DFT results

At the PBEsol+U level, monoclinic WRu3O8 in C2/m, no. 12 (under 5 GPa pressure) shows a density of states within about 0.4 eV of the Fermi level of 0.539 states/eV per atom.
According to r2SCAN meta-GGA, trigonal CoAuCuBi3 in P-3m1, no. 164 (same cell size and shape as CoAuCuSn3) has a density of states within about 0.4 eV of the Fermi level of 0.488 states/eV per atom.
At the r2SCAN meta-GGA level, monoclinic Co2Pt2CuRu2 in Pm, no. 6 shows an energy of formation of 0.15 eV per atom.
According to MACE-MPA-0 (machine-learned potential), tetragonal Np2Pt2Tl in P4/mbm, no. 127 (remark: not the ground state; without LO-TO splitting) has a top optical phonon of 120 cm⁻¹.
At the HSE06 hybrid DFT level, monoclinic Cr5NiS8 in P2/m, no. 10 (remark: doubtful) shows a net moment of 1.00 μB per atom.
At the DFT (PBEsol) level, monoclinic AgHfNbC in P2/m, no. 10 (remark: without LO-TO splitting) shows a top optical phonon of 661 cm⁻¹.
Measurements on Lu2V2O7 (Fd-3m) find an ordered moment of 0.95 μB (powder, for V, 5 K, SQUID saturation moment per V). At the r²SCAN+rVV10 level, pyrochlore Lu2V2O7 (ferromagnetic configuration) shows a density of states within about 0.4 eV of the Fermi level of 0.234 states/eV per atom, a spin polarisation near the Fermi level of 99.98 % and a largest spin moment on one atom of 1.007 μB.
According to DFT (PBEsol), monoclinic Co3Ni3Ge2Si4 in Pm, no. 6 (under 4 GPa pressure) has a volume of 11.5 Å³ per atom.
At the PBEsol+D3(BJ) level, triclinic C17H10N5O8Se4 in P-1, no. 2 shows a calculated smallest direct gap of 0.825 eV.
At the MS2 level, YScInN3 in Imm2 shows a mean electron mass of 0.41 electron masses.
According to B3PW91, Ca2Si3O8 in C2/m has a calculated band gap of 6.62 eV.
At the DFT (PBEsol) level, tetragonal Ba2NiAs2 in I4/mmm, no. 139 shows a density of states within about 0.2 eV of the Fermi level of 0.889 states/eV per atom, a spin polarisation near the Fermi level of -19.63 % and a largest spin moment on one atom of 0.498 μB.
At the r2SCAN meta-GGA level, monoclinic Ca5In in C2/m, no. 12 shows a bulk modulus of 20 GPa.
At the DFT-LDA level, monoclinic ordered BeGeP1.5As0.5 in C2, no. 5 shows an energy of formation of -0.26 eV per atom.
At the vdW-DF-cx level, In3S4 in Cmmm (-3% uniaxial strain along [010], other dimensions held) (remark: doubtful) shows an energy relative to the unstrained cell of 7.976 meV/atom.
At the DFT (PBEsol) level, hexagonal Mg5Y in P6/mmm, no. 191 shows a density of states within about 0.2 eV of the Fermi level of 0.558 states/eV per atom and an energy relative to the Cmmm structure of 67.23 meV/atom.
At the r²SCAN+D3(BJ) level, Te2SbAsCl2 in Cm (on the lattice of Te2BiAsCl2) shows a calculated smallest direct gap of 0.871 eV.
According to MS0, orthorhombic In2Te3 in Fdd2, no. 43 (same cell size and shape as Sb2Te3) has a density of states within about 0.2 eV of the Fermi level of 0.238 states/eV per atom.
At the r2SCAN meta-GGA level, monoclinic ZrO2 (ε_[001] = -4.5%, uniaxial) shows an energy relative to the unstrained cell of 12.54 meV/atom and a uniaxial stress, positive in tension of -7.133 GPa.
According to r²SCAN+rVV10, monoclinic MnIrO4 in P2/m, no. 10 (remark: doubtful) has a lattice constant a of 4.634 Å, a lattice constant b of 2.996 Å, a lattice constant c of 5.146 Å, a density of 7.773 g/cm³, a mean distance to the nearest neighbour of 1.932 Å and a β of the conventional cell of 111.5 °.
At the r2SCAN meta-GGA level, trigonal Cu5Al3 in P3m1, no. 156 shows a lowest optical phonon at the zone centre (negative if imaginary) of 50.41 cm⁻¹.
According to r2SCAN meta-GGA, tetragonal NdIrSb in I41md, no. 109 has a volume of 24.3 Å³ per atom.
At the DFT (PBEsol) level, orthorhombic Cs2PdS2 in Immm, no. 71 shows a hole mass (harmonic mean over directions) of 1.080 m_e.
At the rVV10+U level, Cd4MnS4Se in I-4 (spins ferromagnetic) shows a net moment of 0.50 μB per atom.
At the MACE-MPA-0 (machine-learned potential) level, orthorhombic La4GePTe2 in Imma, no. 74 (ordered Imma structure with 62% unlike-atom pairs) shows a volume of 31.6 Å³ per atom.
According to r2SCAN meta-GGA, rhombohedral Mg2AuCu3 in R-3m, no. 166 has a density of states within about 0.2 eV of the Fermi level of 0.411 states/eV per atom.
At the DFT (PBEsol) level, triclinic ordered Na2Li2Hf0.5Ti0.5O4 in P-1, no. 2 (remark: doubtful) shows a mean electron mass of 2.03 electron masses.
According to DFT (PBEsol), trigonal ScAl6GaP8 in P3m1, no. 156 (remark: without LO-TO splitting) has a top optical phonon of 467 cm⁻¹.
According to HSE06 hybrid DFT, NaHg2GaS4 in I-42m (+2.25% biaxial strain in the (001) plane, other dimensions held) has a mean electron mass of 0.15 electron masses.
According to r2SCAN meta-GGA, ScHf3C2Te2 in P-3m1 (P-3m1 order with 17% unlike pairs) has a density of 10.10 g/cm³, a mean distance to the nearest neighbour of 2.483 Å, a lattice constant a of 3.524 Å and a lattice constant c of 26.29 Å.
At the HSE06 hybrid DFT level, Sr2Pt3LiAs4 in P-4m2 shows a lowest optical phonon at the zone centre (negative if imaginary) of 50.20 cm⁻¹.
According to DFT (PBEsol), Cs2SiH6 in Fm-3m has a mean electron mass of 0.42 electron masses.